DFT results

* scheelite LuLiF4: BLYP C33 151 GPa, C44 37.5 GPa, C66 26.1 GPa
* WOF4 (space group P-1, triclinic): BEEF-vdW, with its ensemble's spread formation energy -2.68 eV atom⁻¹ [experiment: WOF4 (C2/m): formation enthalpy -2.4434 eV/atom (298 K)]
* RbTiO(PO4) (space group Pna21): AM05 C33 155 GPa, C44 53.5 GPa, C66 43.8 GPa
* Ca2Fe2O5 (space group Pnma): r²SCAN lattice parameter along the a axis 5.428 angstrom, unit-cell edge length b 14.683 angstrom, c-axis length 5.576 angstrom [experiment: a = 5.426, c = 5.597 Å (powder, 295 K, X-ray Rietveld refinement, on the paper's own axes)]
* Mo2BC (space group Cmcm, orthorhombic): r2SCAN+rVV10 formation energy -0.30 eV atom⁻¹
* rock salt MgS (space group Fm-3m, cubic): HSE06 formation energy -1.58 eV atom⁻¹ [experiment: formation enthalpy -346 kJ/mol (298.15 K)]
* FeCuSe2 (space group P-42m, tetragonal), at the r2SCAN geometry: r2SCANh calculated band gap 1.42 eV
* CoF2 (space group P42/mnm): B3LYP bulk modulus B 105 GPa [experiment: bulk modulus 108.7 GPa]